Calculated properties

crystal; symmetry; system; theory; remark; result; expt.
tetragonal Cs2LiAgCl4; P4mm; -; rSCAN; -; electron band mass 0.40 m₀; -
wurtzite GeC; -; wurtzite-type initial configuration; GFN1-xTB (tight binding); -; "shear modulus (VRH average) 109.2 GPa; E_Hill 266.7 GPa; relative energy E_rel (reference: P3m1 structure) 6.37 meV per atom; Poisson's ratio (Voigt–Reuss–Hill average) 0.222; empirical Vickers hardness estimate 16.48 GPa"; -
cubic WO3; -; -; GW (G₀W₀@PBE); -; theoretical Eg (direct) 2.139 eV; WO3 (P21/c): smallest direct gap 3.5 eV (direct optical gap, photoelectrochemical)
monoclinic NiPt3Si4; Pm; -; r²SCAN+rVV10; -; mean density of states in a window of roughly ±0.2 eV centred on EF 0.266 states/eV per atom; -
monoclinic HfMoO5; Pm; uniaxial [100] strain of +3%, laterally clamped; PBE; doubtful; electron band mass 0.73 m₀; -
BaMnO3; P63cm; -0.5% uniaxial strain along [0001]; PBEsol; -; V/N 13.6 Å³/atom; unstrained BaMnO3 (P63cm): volume 13.46 Å³/atom (diffraction)
MgCdAl4O8; F-43m; -; PBEsol+D3; doubtful: it includes the strain energy of another functional's geometry; enthalpy of formation -2.88 eV per atom; -
rhombohedral LiInPCl; R3m; -; LDA; doubtful: it includes the strain energy of another functional's geometry; enthalpy of formation -0.85 eV per atom; -
rhombohedral Hf3Ti3N4; R32; at 4 gigapascals; revTPSS; -; mean density of states in a window of roughly ±0.2 eV centred on EF 0.398 states/eV per atom; -
Ta2NbSi6; C222; -1.2% uniaxial strain along [010]; PBE; -; V/N 14.6 Å³/atom; -
rhombohedral Y2SbBi; R-3m; -; PET-OMat-S (machine-learned potential); -; V/N 30.8 Å³/atom; -
orthorhombic FePtNi6; Pmm2; -; TPSS; -; net magnetization 0.89 μB/atom; -